According to r²SCAN+rVV10 on rescaled PBEsol geometries, the (331) surface of Cu (Fm-3m) (unreconstructed, vicinal to (111)) (remark: not checked against measurements) has a workfunction of 4.52 eV. As measured, Cu (Fm-3m) has a work function of 4.47 eV.
At the PBEsol level, the (10-11) surface of Ru (P63/mmc) (unreconstructed, terrace ending in a close pair of planes) (remark: not checked against measurements) shows a workfunction of 5.06 eV. Experiment gives Ru (hcp, P63/mmc) a work function of 4.52 eV (photoelectric).
According to r²SCAN+rVV10 on rescaled PBEsol geometries, the (113) facet of nickel silicide NiSi2 (fluorite structure, unreconstructed, terrace ending in a whole Si-Ni-Si layer, vicinal to (111), second lowest-energy edge termination in PBEsol at midway chemical potentials, whose least coordinated atom is Si with 5 neighbours, with 1 more Si atom per period than the crystal and its terraces would have) (remark: not checked against measurements) has a workfunction of 4.86 eV.
According to r²SCAN+rVV10, Co(0001) with 25% of its top-layer atoms replaced by Ta (remark: the added element's arrangement is assumed) has a workfunction of 4.91 eV.
At the PBEsol level, Rh(111) with 25% of its top-layer atoms replaced by Zn (remark: the added element's arrangement is assumed) shows a workfunction of 5.11 eV.
At the rev-vdW-DF2 level, the (101) facet of iridium silicide IrSi (Pnma, orthorhombic) (outer planes as cut: Ir2/Si/Si/Si at depths of 0.0/0.2/0.7/1.7 Å, axes: 5.6 × 3.3 × 6.3 Å) (remark: not checked against measurements) shows a workfunction of 4.94 eV. In the lab, IrSi (Pnma) shows a work function of 5.08 eV (photoemission in UHV).
At the RPBE level, Mo(110) with Mg in a quarter of its top layer (remark: the added element's arrangement is assumed) shows a workfunction of 4.17 eV.
According to r²SCAN+rVV10//rev-vdW-DF2, the (102) facet of rhodium silicide Rh2Si (Pnma, orthorhombic) (outer planes as cut: Si/Si2/Si/Rh at depths of 0.0/0.2/0.4/0.6 Å, axes: 5.5 × 3.9 × 7.4 Å) (remark: not checked against measurements) has a workfunction of 4.68 eV.
According to PBEsol, Al(111) with 25% of its top-layer atoms replaced by Co (remark: the clean slab's structure differs between functionals; the added element's arrangement is assumed) has a workfunction of 4.02 eV.
At the PBEsol level, Ir(111) with 25% of its top-layer atoms replaced by Ni (remark: the added element's arrangement is assumed) shows a workfunction of 5.50 eV.
According to PBEsol, the (3 2 -1) surface plane of intermetallic NiAl (Pm-3m, cubic) (unreconstructed, vicinal to (110)) (remark: not checked against measurements) has a workfunction of 4.62 eV.
According to optB88-vdW//rev-vdW-DF2, the (001) surface of NiSi (Pnma) (outer planes as cut: Si/Si/Ni/Ni at depths of 0.0/0.9/1.5/2.2 Å, axes: 5.2 × 3.4 × 5.6 Å) (remark: not checked against measurements) has a workfunction of 4.97 eV. When NiSi (Pnma) is measured, the work function is 4.84 eV (approximate value).